First-principles data

We ran LDA on B2 YZn in Pm-3m and found that its volume is 21.0 Å³/atom. Experimentally, it has a volume of 22.56 Å³/atom (diffraction).

When Ba$_2$Sb in Pnma, orthorhombic is calculated with PET-OMAD-S (machine-learned potential), the volume is 40.2 Å³/atom.

When α-cristobalite SiO2 in P41212 (+2% biaxial strain in the (110) plane) is calculated with LDA, the calculated E$_g$ (direct) is 5.506 eV. Experimentally, unstrained SiO2 (P42/mnm) has an optical gap of 8.75 eV (single crystal, 290 K, optical absorption threshold).

We ran PET-MAD-S 1.6 (machine-learned potential) on ordered Sc$_{0.8}$In$_{0.2}$N in C2/m, monoclinic (+1.6% biaxial strain in the (001) plane, other dimensions held) and found that its strain energy is 8.245 meV/atom and its average in-plane stress (tensile positive) is 6.851 GPa.

We ran r2SCAN+D3(BJ) on NbSeS in P-3m1, trigonal (on the lattice of MoSeS) and found that its calculated electronic band gap is 0.00 eV.

When L12 AlPt$_3$ is calculated with r2SCAN+rVV10 (remark: doubtful: it includes the strain energy of another functional's geometry), the ΔE$_f$ is -0.72 eV per atom. As measured, AlPt3 (P4/mbm) has a formation enthalpy of -280 kJ/mol, or -0.7255 eV/atom (quoted from the de Boer 1988 and Pretorius 1991 compilations).

When TaLiO$_3$ in Cmcm, orthorhombic is calculated with WC, the calculated E$_g$ (direct) is 3.591 eV. Experiment gives TaLiO3 (R3c) a smallest direct gap of 4.9 eV (298 K).

We ran PBEsol on NbRuSr$_2$O$_6$ in I4/m, tetragonal (-0.75% biaxial strain in the (001) plane) and found that its volume is 12.2 Å³/atom.

We ran r2SCAN on SnCs$_2$BrClI$_4$ in I4mm, tetragonal (+3% biaxial strain in the (001) plane, other dimensions held) (remark: doubtful) and found that its reciprocal of the direction-averaged inverse hole effective mass is 0.983 mₑ.

We ran HSE06@PBE on TaGaSr$_2$O$_6$ in I4/m, tetragonal (-3% uniaxial strain along [001]) and found that its calculated E$_g$ (direct) is 5.996 eV.

We ran MACE-MPA-0 (machine-learned potential) on Al$_2$In$_3$PSb$_4$ in R3m, rhombohedral and found that its G$_H$ is 20.63 GPa, its modulus of elasticity (Hill average) is 54.05 GPa, its c$_{11}$ is 79.68 GPa, its c$_{12}$ is 33.04 GPa, its c$_{13}$ is 27.98 GPa and its c$_{33}$ is 89.02 GPa.

When IrRhO$_4$ in Cmmm, orthorhombic (+1.6% uniaxial strain along [001]) is calculated with LDA, the D(E) averaged from about 0.2 eV below to about 0.2 eV above E$_F$ is 0.510 states/eV per atom.

We ran PBEsol on Ti$_2$ZrHfO$_8$ in Pmm2, orthorhombic (at 7.5 GPa) and found that its calculated E$_g$ (direct) is 2.265 eV.

We ran r2SCAN on WTiSi$_4$ in Amm2, orthorhombic and found that its D(E) averaged from about 0.2 eV below to about 0.2 eV above E$_F$ is 0.514 states/eV per atom.

We ran LAK on Mo$_2$NbVO$_{10}$ in P4mm, tetragonal and found that its net magnetization is 0.00 μB/atom.

We ran PBEsol on MgZn5O6 in Cm (-3% uniaxial strain along [100], other dimensions held) and found that its effective mass of electrons is 0.19 mₑ.

When CoRuSi$_4$ in R-3m, rhombohedral (at 16 GPa) is calculated with SevenNet-l3i5 (machine-learned potential) (remark: doubtful: it relaxed to a cell whose proportions differ from the given one's by over 8%), the volume is 12.7 Å³/atom.

We ran HSE06 on In2AlPAs2 in Imm2 and found that its calculated electronic band gap is 1.09 eV.

When Co$_3$Rh in P-6m2, hexagonal (+3.6% uniaxial strain along [0001]) is calculated with PET-OMat-S (machine-learned potential), the volume is 12.1 Å³/atom.

We ran PBE on Cr$_2$CaSrO$_4$ in I4/mmm, tetragonal (remark: not the ground state; doubtful) and found that its largest local magnetic moment (spin contribution) is 2.265 μ_B.

We ran PBE+U on EuGe4Si2 in Cmcm and found that its net magnetization is 1.02 μB/atom.

When MnRb$_3$O$_3$ in P2$_1$/c, monoclinic is calculated with r2SCAN, the largest local magnetic moment (spin contribution) is 3.550 μ_B.

When CdCaPF in P4/nmm, tetragonal is calculated with PET-MAD-S 1.6 (machine-learned potential), the c$_{44}$ is 16.21 GPa, the Poisson's ratio (Voigt–Reuss–Hill average) is 0.339, the longitudinal acoustic velocity (polycrystalline average) is 4.485 km/s, the polycrystalline shear wave velocity is 2.212 km/s and the θ$_D$ from elastic constants is 279.4 K.

We ran PBEsol on Ca2TiMnO6 in P4/mmm (remark: not the ground state) and found that its largest local magnetic moment (spin contribution) is 2.568 μ_B.

We ran PBE+D3(BJ) on NbAlBa$_2$O$_6$ in Fm-3m, cubic and found that its θ$_D$ from elastic constants is 560.6 K.

When ordered SnS$_{1.5}$Se$_{0.5}$ in P3m1, trigonal is calculated with PBE+D3(BJ), the ΔE$_f$ is -0.48 eV per atom.

When Al$_2$Te$_3$ in P-3m1, trigonal (+1.2% uniaxial strain along [11-20]) is calculated with PBE+D3(BJ), the D(E) averaged from about 0.2 eV below to about 0.2 eV above E$_F$ is 0.336 states/eV per atom, the strain energy is 0.812 meV/atom and the tension-positive uniaxial stress is 0.833 GPa.

When SbBP$_2$ in P-4m2, tetragonal is calculated with PBE, the ΔE$_f$ is 0.16 eV per atom.

When GaAuScEr in F-43m, cubic is calculated with PBEsol, the mass per unit volume is 9.738 g/cm³, the mean distance to the closest neighbouring atom is 2.982 Å, the lattice parameter a is 6.887 Å and the mean distance d$_{avg}$ of the 8 nearest atoms from the Er site is 2.982 Å.

When Ni$_6$PdFe in P4/mmm, tetragonal (+4.5% biaxial strain in the (001) plane, other dimensions held) is calculated with EAM (force field), the strain energy is 41.28 meV/atom and the average in-plane stress (tensile positive) is 11.10 GPa.

We ran rSCAN on β-Si3N4 in P63/m (started as P63) and found that its calculated electronic band gap is 4.92 eV. As measured, Si3N4 (γ, spinel, Fd-3m) has a band gap of 5.05 eV (direct).

When SnPb$_3$O$_4$ in Pm, monoclinic (+2% biaxial strain in the (001) plane, other dimensions held) is calculated with LDA, the calculated E$_g$ (direct) is 1.357 eV.